First-principles data

molybdenum(IV) telluride (MoTe<sub>2</sub>), atomically thin sheet / MS0 / computed max. energy gap near E<sub>F</sub>: 1.238 eV / computed occupied-unoccupied gap: 1.238 eV
Sn2TiO4 (P42/mbc), H substituting for O (next to 1 Sn and 2 Ti), 1 in 16 / DFT-HSE06 (remark: doubtful) / computed max. energy gap near E<sub>F</sub>: 1.339 eV [experimental value: undoped Sn2TiO4 (P42/mbc): band gap 1.5 eV (powder, surface photovoltage spectroscopy)]
Al<sub>2</sub>Ga<sub>3</sub>As<sub>2</sub>Sb<sub>3</sub> (I-4m2), Si<sub>Ga</sub> (next to 4 Sb), substitution level 1/9 / DFT-HSE06 / computed max. energy gap near E<sub>F</sub>: 0.742 eV / computed occupied-unoccupied gap: 0.000 eV
AgH<sub>3</sub>NBr (P2<sub>1</sub>/m), P<sub>N</sub>, substitution level 1/12 / DFT-r2SCAN / computed max. energy gap near E<sub>F</sub>: 2.632 eV / computed occupied-unoccupied gap: 2.632 eV
GaCaLiN<sub>2</sub> (P2<sub>1</sub>/c), As<sub>N</sub> (site 2 of 2), substitution level 1/16 / DFT-HSE06 / computed max. energy gap near E<sub>F</sub>: 3.003 eV / computed occupied-unoccupied gap: 3.003 eV
AgSe<sub>2</sub>O<sub>5</sub> (P-1), neutral Cu<sub>i</sub>, 32 atoms per supercell / sX-LDA (remark: doubtful: a label or description may not fit the structure that was computed) / computed max. energy gap near E<sub>F</sub>: 1.779 eV / computed occupied-unoccupied gap: 1.235 eV / net magnetic moment of the simulation cell (spin only): 0.998 μB / highest spin moment of any atom: 0.837 μB
Ga2Al3P5 (Cm), O substituting for P (site 5 of 5), 1 in 15 / DFT-HSE06 / computed max. energy gap near E<sub>F</sub>: 0.614 eV / computed occupied-unoccupied gap: 0.503 eV / net magnetic moment of the simulation cell (spin only): 1.001 μB / highest spin moment of any atom: 0.203 μB
CeLi<sub>2</sub>N<sub>2</sub> (P-3m1) / DD-r2SCANH / computed max. energy gap near E<sub>F</sub>: 2.509 eV / computed occupied-unoccupied gap: 2.509 eV
Zn<sub>3</sub>Cd<sub>5</sub>Se<sub>2</sub>Te<sub>6</sub> (R3m) / DFT-HSE06 / computed max. energy gap near E<sub>F</sub>: 1.008 eV / computed occupied-unoccupied gap: 1.008 eV
BeMgSi<sub>2</sub>P<sub>4</sub> (I-4), Sn<sub>Si</sub> (site 2 of 2), substitution level 1/10 / DFT-HSE06 / computed max. energy gap near E<sub>F</sub>: 1.961 eV / computed occupied-unoccupied gap: 1.961 eV
magnesium metavanadate (MgV<sub>2</sub>O<sub>6</sub>) (C2/m), Nb<sub>V</sub>, substitution level 1/12 / DFT-r2SCAN (remark: doubtful: a label or description may not fit the structure that was computed) / computed max. energy gap near E<sub>F</sub>: 2.875 eV / computed occupied-unoccupied gap: 2.875 eV
barium metatitanate (BaTiO<sub>3</sub>) (C222<sub>1</sub>), Bi<sub>Ba</sub> (site 1 of 2), substitution level 1/6 / DFT-HSE06 / computed max. energy gap near E<sub>F</sub>: 3.559 eV / computed occupied-unoccupied gap: 0.000 eV [experimental value: undoped BaTiO3 (tetragonal, P4mm): band gap 3.2 eV]